Q: What does r2SCAN give for Ag₁₃In₃ (space group Amm2, orthorhombic) (-1% uniaxial strain along [100])?
A: The lattice parameter a is 8.319 Å, the cell parameter along the b axis is 8.320 Å, the c is 8.372 Å, the crystal density is 10.01 g/cc, the mean nearest-neighbor separation is 2.900 Å and the min. In–1NN distance is 2.888 Å.

Experiment gives Zr3Sb (I-4) a = 11.335, c = 5.683 Å (polycrystal, powder X-ray diffraction).
Q: What does r2SCAN give for Zr₃Sb (space group I-4, tetragonal)?
A: The lattice parameter a is 11.40 Å, the c is 5.713 Å, the crystal density is 7.070 g/cc and the mean nearest-neighbor separation is 2.918 Å.

Q: What does r2SCAN give for Nb₈Au (space group I4/mmm, tetragonal)?
A: The lattice parameter a is 9.739 Å, the c is 3.403 Å, the crystal density is 9.676 g/cc and the mean nearest-neighbor separation is 2.834 Å.

Task: estimate the r2SCAN result for Ir4Rh4Zn4Al3In (space group P-42m).
Answer: lattice parameter a 6.015 Å, c 6.092 Å, crystal density 12.34 g/cc and mean nearest-neighbor separation 2.586 Å

Q: What does r2SCAN give for ordered Hf₀.₅Zr₀.₅MoSi (space group Pmn2₁, orthorhombic)?
A: The lattice parameter a is 3.503 Å, the cell parameter along the b axis is 6.960 Å, the c is 8.196 Å, the crystal density is 8.606 g/cc and the mean nearest-neighbor separation is 2.589 Å.

Task: estimate the PBEsol result for ZrIrNiSn (space group R3m, rhombohedral).
Answer: lattice parameter a 4.524 Å, c 11.04 Å, crystal density 11.73 g/cc, mean nearest-neighbor separation 2.703 Å and maximum first-shell bond length around zirconium 3.197 Å

Task: estimate the r2SCAN result for Co₄CuAg (space group P4/mmm, tetragonal).
Answer: lattice parameter a 2.600 Å, c 10.75 Å, crystal density 9.309 g/cc and mean nearest-neighbor separation 2.456 Å

Q: What does r2SCAN give for MgIrZn₂O₆ (space group R3, rhombohedral) (at 5 GPa)?
A: The lattice parameter a is 5.132 Å, the c is 13.41 Å, the crystal density is 7.220 g/cc and the mean nearest-neighbor separation is 1.944 Å.

Task: estimate the r2SCAN result for Ni₆Cu₅Al (space group Immm, orthorhombic) (+1% uniaxial strain along [010]).
Answer: lattice parameter a 3.575 Å, cell parameter along the b axis 6.934 Å, c 10.68 Å, crystal density 8.743 g/cc, mean nearest-neighbor separation 2.474 Å and min. Ni–1NN distance 2.466 Å

In the lab, Xe (P63/mmc) shows a = 4.34 Å (film, 26 K). In the lab, Xe (fcc, Fm-3m) shows a density of 3.78 g/cm³ (4 K).
Task: estimate the HSE06+D3 result for Xe (space group P6₃/mmc, hexagonal).
Answer: lattice parameter a 4.675 Å, c 7.642 Å, crystal density 3.015 g/cc, mean nearest-neighbor separation 4.675 Å, min. Xe–1NN distance 4.675 Å and maximum first-shell bond length around xenon 4.678 Å

Task: estimate the r2SCAN result for W₄Ta₃Mo₉ (space group Pm-3m, cubic).
Answer: lattice parameter a 6.363 Å, crystal density 13.80 g/cc, mean nearest-neighbor separation 2.748 Å, min. Mo–1NN distance 2.740 Å and maximum first-shell bond length around molybdenum 2.771 Å

Task: estimate the r2SCAN result for ordered Ba₀.₂₅Sr₀.₇₅PtTe (space group C2/m, monoclinic).
Answer: lattice parameter a 19.41 Å, cell parameter along the b axis 4.621 Å, c 7.999 Å, crystal density 8.589 g/cc, mean nearest-neighbor separation 2.917 Å and lattice parameter β (conventional cell) 114.3 degrees

Q: What does r2SCAN give for Co₃PtCu₄ (space group P2/m, monoclinic) (-1.6% biaxial strain in the (001) plane)?
A: The lattice parameter a is 5.199 Å, the cell parameter along the b axis is 2.579 Å, the c is 7.094 Å, the crystal density is 10.93 g/cc, the mean nearest-neighbor separation is 2.501 Å and the min. Pt–1NN distance is 2.579 Å.

Q: What does r2SCAN give for ordered Cd₀.₂Zn₀.₈Se₀.₂Te₀.₈ (space group Cm, monoclinic)?
A: The lattice parameter a is 7.479 Å, the cell parameter along the b axis is 4.320 Å, the c is 17.89 Å, the crystal density is 5.587 g/cc, the mean nearest-neighbor separation is 2.610 Å and the lattice parameter β (conventional cell) is 97.97 degrees.

Q: What does r²SCAN+D3(BJ) give for C₆H₄S₄ (space group P2₁/c, monoclinic) (at 3 GPa)?
A: The lattice parameter a is 13.09 Å, the cell parameter along the b axis is 3.645 Å, the c is 17.29 Å, the crystal density is 2.064 g/cc, the mean nearest-neighbor separation is 1.303 Å and the min. C–1NN distance is 1.077 Å.

Q: What does r2SCAN give for BaSrMnZn₂As₂O₂ (space group I4mm, tetragonal)?
A: The lattice parameter a is 4.180 Å, the c is 19.12 Å, the crystal density is 5.889 g/cc, the mean nearest-neighbor separation is 2.434 Å, the min. Sr–1NN distance is 2.621 Å and the maximum first-shell bond length around strontium is 2.621 Å.

As measured, ZnS (phase not stated) has a density of 4.087 g/cm³ (298 K).
Task: estimate the r2SCAN result for ZnS (space group P3m1).
Answer: lattice parameter a 3.808 Å, c 24.94 Å, crystal density 4.133 g/cc and mean nearest-neighbor separation 2.333 Å

Task: estimate the r2SCAN result for IrPt2PdSi4 (space group Pm) (+2% biaxial strain in the (010) plane).
Answer: lattice parameter a 5.618 Å, cell parameter along the b axis 3.476 Å, c 6.146 Å, crystal density 11.08 g/cc, mean nearest-neighbor separation 2.426 Å and min. Pt–1NN distance 2.424 Å

Q: What does r2SCAN give for Ti2BiSb3 (space group Fmm2) (-0.5% biaxial strain in the (001) plane)?
A: The lattice parameter a is 5.808 Å, the cell parameter along the b axis is 9.595 Å, the c is 9.556 Å, the crystal density is 8.358 g/cc, the mean nearest-neighbor separation is 2.921 Å and the min. Bi–1NN distance is 2.944 Å.

Experiment gives unstrained SiO2 (amorphous, fused quartz glass) a density of 2.2 g/cm³ (293 K).
Task: estimate the PBEsol result for SiO₂ (space group Ia-3d, cubic) (-0.75% biaxial strain in the (111) plane).
Answer: lattice parameter a 13.54 Å, crystal density 1.928 g/cc, mean nearest-neighbor separation 1.615 Å, min. O–1NN distance 1.614 Å, maximum first-shell bond length around oxygen 1.621 Å and ε_zz (z normal to the (111) plane) 0.745 %

Task: estimate the r2SCAN result for TiNiCu₄Al₂ (space group Pmmm, orthorhombic) (-1% biaxial strain in the (010) plane).
Answer: lattice parameter a 3.429 Å, cell parameter along the b axis 5.382 Å, c 5.449 Å, crystal density 6.848 g/cc, mean nearest-neighbor separation 2.554 Å and min. Cu–1NN distance 2.537 Å

Q: What does PBEsol give for SrPdNiGa₅ (space group Imm2, orthorhombic)?
A: The lattice parameter a is 4.024 Å, the cell parameter along the b axis is 7.141 Å, the c is 9.907 Å, the crystal density is 7.015 g/cc, the mean nearest-neighbor separation is 2.502 Å and the min. Ni–1NN distance is 2.272 Å.

Task: estimate the HSE06 result for InGaP2 (space group P3m1) (-1.5% biaxial strain in the (0001) plane).
Answer: lattice parameter a 3.942 Å, c 19.96 Å, crystal density 4.570 g/cc, mean nearest-neighbor separation 2.420 Å, min. Ga–1NN distance 2.363 Å and maximum first-shell bond length around gallium 2.401 Å

Task: estimate the HSE06 result for CdZn4Se3Te2 (space group Cm).
Answer: lattice parameter a 13.94 Å, cell parameter along the b axis 4.206 Å, c 10.38 Å, crystal density 5.437 g/cc, mean nearest-neighbor separation 2.532 Å and lattice parameter β (conventional cell) 119.6 degrees

Q: What does r2SCAN give for CoPtFe6 (space group P-6m2) (remark: not the ground state)?
A: The lattice parameter a is 5.121 Å, the c is 4.424 Å, the crystal density is 9.735 g/cc and the mean nearest-neighbor separation is 2.537 Å.

Q: What does r2SCAN give for La₂GaAl₄Si (space group Amm2, orthorhombic)?
A: The lattice parameter a is 4.500 Å, the cell parameter along the b axis is 6.656 Å, the c is 11.54 Å, the crystal density is 4.648 g/cc and the mean nearest-neighbor separation is 2.808 Å.

Task: estimate the r2SCAN result for SrHg₂InBi (space group C2/m, monoclinic) (+2% biaxial strain in the (010) plane).
Answer: lattice parameter a 13.06 Å, cell parameter along the b axis 5.035 Å, c 10.41 Å, crystal density 9.011 g/cc, mean nearest-neighbor separation 3.009 Å and min. Sr–1NN distance 3.382 Å

Experimentally, unstrained Y2O3 (bcc, Ia-3) has a density of 5.03 g/cm³.
Task: estimate the HSE06 result for A-type Y₂O₃ (-1% uniaxial strain along [11-20]).
Answer: lattice parameter a 3.657 Å, c 5.848 Å, crystal density 5.587 g/cc, mean nearest-neighbor separation 2.257 Å, min. O–1NN distance 2.188 Å and maximum first-shell bond length around oxygen 2.608 Å

Q: What does PBEsol give for MnGaAl₂ (space group I4/mmm, tetragonal)?
A: The lattice parameter a is 3.739 Å, the c is 7.868 Å, the crystal density is 5.393 g/cc and the mean nearest-neighbor separation is 2.644 Å.

Experimentally, In2W3O12 (Pbcn) has a = 13.382, b = 9.614, c = 9.713 Å (diffraction, on the paper's own axes).
Task: estimate the HSE06 result for orthorhombic In₂W₃O₁₂.
Answer: lattice parameter a 13.60 Å, cell parameter along the b axis 9.720 Å, c 9.817 Å, crystal density 4.981 g/cc, mean nearest-neighbor separation 1.805 Å and min. O–1NN distance 1.760 Å

Q: What does r²SCAN+rVV10 give for ordered W₀.₅Mo₀.₅Te₂ (space group Cmm2, orthorhombic)?
A: The lattice parameter a is 3.558 Å, the cell parameter along the b axis is 14.55 Å, the c is 6.130 Å, the crystal density is 8.273 g/cc and the mean nearest-neighbor separation is 2.723 Å.

Task: estimate the HSE06+D3 result for SiP₂O₆F₂ (space group P-3, trigonal).
Answer: lattice parameter a 4.750 Å, c 6.547 Å, crystal density 2.908 g/cc, mean nearest-neighbor separation 1.531 Å, min. Si–1NN distance 1.758 Å and maximum first-shell bond length around silicon 1.758 Å